How well do first-principles methods describe B18H16S2 (P21/c)?

Volume
- calculated, r2SCAN: 11.33 Å³/atom
- calculated, r²SCAN+rVV10: 10.19 Å³/atom
- experiment: 10.87 Å³/atom (diffraction)